Compound, Symmetry, Case, Theory, Result, measured
Ti5Ge3, "P6_3/mcm, No. 193", -3% [1-100] uniaxial strain, DFT (PBEsol), lattice constant a 7.356 Å; lattice constant c 5.167 Å; mass density 6.142 g/cm3; mean nearest-neighbour (NN) spacing 2.544 Å; minimum first-shell distance around Ti 2.513 Å; longest Ti–neighbour distance in the first coordination sphere 3.274 Å, "unstrained Ti5Ge3 (P63/mcm): a = 7.537, c = 5.223 Å (diffraction)"
Pt3Cd3Sn2, "Pm, No. 6", -2% (001) biaxial strain, DFT (PBEsol), lattice constant a 5.588 Å; unit-cell edge length b 4.234 Å; lattice constant c 6.475 Å; mass density 12.59 g/cm3; mean nearest-neighbour (NN) spacing 2.699 Å; minimum first-shell distance around Pt 2.628 Å, -
TbAg2Ga, "Fm-3m, No. 225", -, DFT (PBEsol), lattice constant a 6.740 Å; mass density 9.641 g/cm3; mean nearest-neighbour (NN) spacing 2.918 Å; minimum first-shell distance around Ga 2.918 Å; longest Ga–neighbour distance in the first coordination sphere 2.918 Å, -
TaNbW2C4, "P2/m, No. 10", -1% (100) biaxial strain, r2SCAN meta-GGA, lattice constant a 5.440 Å; unit-cell edge length b 3.097 Å; lattice constant c 5.360 Å; mass density 13.42 g/cm3; mean nearest-neighbour (NN) spacing 2.190 Å; minimum first-shell distance around W 2.180 Å, -
B7N6P, "I-4m2, No. 119", +2.25% (001) biaxial strain, DFT (PBEsol), lattice constant a 2.696 Å; lattice constant c 26.07 Å; mass density 3.343 g/cm3; mean nearest-neighbour (NN) spacing 1.623 Å; minimum first-shell distance around B 1.602 Å; longest B–neighbour distance in the first coordination sphere 1.608 Å, -
Zr2TiCr12Fe, "P-6m2, No. 187", -, DFT (PBE), lattice constant a 5.634 Å; lattice constant c 7.932 Å, -
W4Mo3, Fmmm, +0.5% biaxial strain in the (001) plane, DFT (PBEsol), lattice constant a 3.161 Å; unit-cell edge length b 4.481 Å; lattice constant c 30.95 Å; mass density 15.50 g/cm3; mean nearest-neighbour (NN) spacing 2.716 Å; minimum first-shell distance around Mo 2.714 Å, -
W2MoS3Se3, "Cm, No. 8", -1.5% (001) biaxial strain, PBE+D3(BJ), lattice constant a 16.46 Å; unit-cell edge length b 3.169 Å; lattice constant c 6.543 Å; mass density 8.062 g/cm3; mean nearest-neighbour (NN) spacing 2.438 Å; minimum first-shell distance around S 2.396 Å, -
PdPt3Ge2Si2, "Pm, No. 6", -2.4% (001) biaxial strain, DFT (PBE), lattice constant a 5.659 Å; unit-cell edge length b 3.541 Å; lattice constant c 6.279 Å; mass density 11.79 g/cm3; mean nearest-neighbour (NN) spacing 2.465 Å; minimum first-shell distance around Si 2.420 Å, -
ordered Al0.75Ga0.25Sb, "P-43m, No. 215", at p = 6 GPa, DFT (PBE), lattice constant a 6.026 Å; mass density 4.840 g/cm3; mean nearest-neighbour (NN) spacing 2.608 Å; minimum first-shell distance around Sb 2.606 Å; longest Sb–neighbour distance in the first coordination sphere 2.610 Å; volume change -9.421 %, -
ordered WS1.5Se0.5, "Cm, No. 8", -1.5% [010] uniaxial strain, PBE+D3(BJ), lattice constant a 12.46 Å; unit-cell edge length b 3.140 Å; lattice constant c 11.06 Å; mass density 8.425 g/cm3; mean nearest-neighbour (NN) spacing 2.422 Å; minimum first-shell distance around Se 2.524 Å, -
Fe2Si3, "P-4c2, No. 116", +2.25% (001) biaxial strain, DFT (PBEsol), lattice constant a 5.394 Å; lattice constant c 8.246 Å; mass density 5.425 g/cm3; mean nearest-neighbour (NN) spacing 2.222 Å; minimum first-shell distance around Si 2.206 Å; longest Si–neighbour distance in the first coordination sphere 2.478 Å, -
FeCo6Pt7, "P4/mmm, No. 123", -, DFT (PBE), lattice constant a 2.700 Å; lattice constant c 26.14 Å; mass density 15.47 g/cm3; mean nearest-neighbour (NN) spacing 2.668 Å; minimum first-shell distance around Pt 2.664 Å; longest Pt–neighbour distance in the first coordination sphere 2.700 Å, -
MgI2O6, P21, -, DFT (PBE), lattice constant a 5.545 Å; unit-cell edge length b 5.423 Å; lattice constant c 9.428 Å; mass density 4.383 g/cm3; mean nearest-neighbour (NN) spacing 1.863 Å; angle between the a and c axes of the conventional cell 90.34 deg, "a = 10.947, b = 5.135, c = 10.967 Å (powder X-ray diffraction, on the paper's own axes)"
Hf2TaNbN4, "P2/m, No. 10", at p = 8 GPa, DFT (PBE), lattice constant a 5.442 Å; unit-cell edge length b 3.146 Å; lattice constant c 5.435 Å; mass density 13.01 g/cm3; mean nearest-neighbour (NN) spacing 2.215 Å; average distance from the Hf site to its 6 nearest neighbors 2.221 Å, -
VWC, "Pmn2_1, No. 31", -0.8% [100] uniaxial strain, DFT (PBE), lattice constant a 2.935 Å; unit-cell edge length b 5.176 Å; lattice constant c 4.631 Å; mass density 11.65 g/cm3; mean nearest-neighbour (NN) spacing 2.042 Å; minimum first-shell distance around V 2.009 Å, -
CuGaSeTe, "Cc, No. 9", -1% (100) biaxial strain, DFT (PBE), lattice constant a 8.338 Å; unit-cell edge length b 8.246 Å; lattice constant c 7.085 Å; mass density 5.628 g/cm3; mean nearest-neighbour (NN) spacing 2.480 Å; minimum first-shell distance around Cu 2.431 Å, -
Fe2Co3Ni3, "Fmmm, No. 69", -4.5% [010] uniaxial strain, DFT (PBEsol), lattice constant a 7.083 Å; unit-cell edge length b 6.661 Å; lattice constant c 7.125 Å; mass density 9.180 g/cm3; mean nearest-neighbour (NN) spacing 2.431 Å; minimum first-shell distance around Fe 2.431 Å, -
HfCoNiSi2, "F222, No. 22", I-4m2 ordered phase, DFT (PBE), lattice constant a 5.283 Å; unit-cell edge length b 5.286 Å; lattice constant c 9.691 Å; mass density 8.647 g/cm3; mean nearest-neighbour (NN) spacing 2.382 Å, -
selenospinel CuRh2Se4, -, at p = 20 GPa, r2SCAN meta-GGA, lattice constant a 9.840 Å; mass density 8.159 g/cm3; mean nearest-neighbour (NN) spacing 2.282 Å; minimum first-shell distance around Rh 2.402 Å; longest Rh–neighbour distance in the first coordination sphere 2.402 Å; volume change -13.00 %, "CuRh2Se4 (cubic spinel, Fd-3m) at ambient pressure: a = 10.264 Å (300 K, powder XRD)"
Fe2WMoO8, "P2, No. 3", +1.6% (010) biaxial strain, DFT (PBE), lattice constant a 4.769 Å; unit-cell edge length b 5.628 Å; lattice constant c 5.059 Å; mass density 6.353 g/cm3; mean nearest-neighbour (NN) spacing 1.905 Å; minimum first-shell distance around O 1.816 Å, -
tetragonal perovskite SRO, "I4/mcm, No. 140", -1.2% [110] uniaxial strain, DFT-LDA, lattice constant a 5.422 Å; lattice constant c 7.836 Å; mass density 6.825 g/cm3; mean nearest-neighbour (NN) spacing 2.059 Å; minimum first-shell distance around O 1.942 Å; longest O–neighbour distance in the first coordination sphere 1.965 Å, "unstrained SrRuO3 (orthorhombic perovskite, Pnma): density = 6518 kg/m³, or 6.518 g/cm³"
L10 PtPd, "P4/mmm, No. 123", +0.75% (001) biaxial strain, DFT (PBE), lattice constant a 2.814 Å; lattice constant c 3.903 Å; mass density 16.19 g/cm3; mean nearest-neighbour (NN) spacing 2.787 Å; minimum first-shell distance around Pt 2.787 Å; longest Pt–neighbour distance in the first coordination sphere 2.814 Å, -
NaMnAs, P4/nmm, -, DFT (PBE), lattice constant a 4.106 Å; lattice constant c 7.098 Å; mass density 4.243 g/cm3; mean nearest-neighbour (NN) spacing 2.714 Å; minimum first-shell distance around Na 3.081 Å; longest Na–neighbour distance in the first coordination sphere 3.570 Å, "a = 4.213, c = 7.096 Å (high-resolution X-ray diffraction), density = 4.09 g/cm³ (Cu2Sb type, measured density)"